According to r2SCAN meta-GGA, an Ag dopant on a Pb site in Pd6ZnPb (P4/mmm, No. 123) (site fraction 1/4) has a unit cell dimension a of 5.704 angstrom, a lattice parameter c of 3.841 angstrom, an avg. dopant–NN distance (12 neighbors) of 2.821 angstrom and a volumetric strain based on volume per atom of -1.207 %. According to r2SCAN meta-GGA, a Ba dopant on a K site (site 2 of 2) in K2MoO4 (P-1, No. 2) (site fraction 1/8) has a unit cell dimension a of 6.091 angstrom, a b of 6.923 angstrom, a lattice parameter c of 7.473 angstrom, an avg. dopant–NN distance (6 neighbors) of 2.731 angstrom and a volumetric strain based on volume per atom of 0.813 %. At the DFT (PBEsol) level, Hf3Ru3As2P (P3, No. 143) shows a unit cell dimension a of 6.448 angstrom and a lattice parameter c of 3.866 angstrom. At the DFT (PBE) level, NaZnSb (P4/nmm, No. 129) shows a unit cell dimension a of 4.463 angstrom, a lattice parameter c of 7.488 angstrom, a density of 4.679 g/cm³, a mean nearest-neighbour distance of 2.941 angstrom and a minimum nearest-neighbour distance of 2.787 angstrom. In experiments on it, a = 4.44, c = 7.49 Å (diffraction). At the DFT (PBEsol) level, TiSiC2 (P63mc, No. 186) shows a unit cell dimension a of 3.174 angstrom and a lattice parameter c of 10.65 angstrom. According to DFT-LDA, wurtzite GaAs (P63mc, No. 186) has a unit cell dimension a of 3.969 angstrom and a lattice parameter c of 6.544 angstrom. In the lab, it shows a = 3.989, c = 6.564 Å (powder). According to r2SCAN meta-GGA, Au2Pb (I41/amd, No. 141) (remark: doubtful: the k-mesh, or the interpolation on it, may be too coarse) has a unit cell dimension a of 5.716 angstrom, a lattice parameter c of 7.960 angstrom and a mean nearest-neighbour distance of 2.994 angstrom. At the r2SCAN meta-GGA level, a Li dopant on a Na site in antifluorite Na2O (site fraction 1/32) shows a unit cell dimension a of 5.476 angstrom, an avg. dopant–NN distance (4 neighbors) of 2.264 angstrom and a volumetric strain based on volume per atom of -1.179 %. According to r2SCAN meta-GGA, an I dopant on a S site (next to 2 Cd and 4 Mg) in ordered Mg0.5Cd0.5S (P4/mmm, No. 123) (site fraction 1/16) has a unit cell dimension a of 3.812 angstrom, a lattice parameter c of 5.448 angstrom, an avg. dopant–NN distance (6 neighbors) of 2.923 angstrom and a volumetric strain based on volume per atom of 3.399 %. At the DFT (PBEsol) level, ordered Cd0.2Zn0.8Te (Cm, No. 8) shows a unit cell dimension a of 7.516 angstrom, a b of 4.356 angstrom, a lattice parameter c of 17.98 angstrom, a density of 5.765 g/cm³, a mean nearest-neighbour distance of 2.641 angstrom and a mean Zn–neighbor distance (4 nearest neighbors) of 2.643 angstrom. According to DFT (PBEsol), ordered Cd0.5Zn0.5Te (P3m1, No. 156) has a unit cell dimension a of 4.423 angstrom and a lattice parameter c of 7.320 angstrom. According to DFT (PBEsol), ZrTaC2 (R-3m, No. 166) has a unit cell dimension a of 3.208 angstrom, a lattice parameter c of 15.80 angstrom, a density of 10.48 g/cm³, a mean nearest-neighbour distance of 2.252 angstrom and a minimum nearest-neighbour distance of 2.232 angstrom.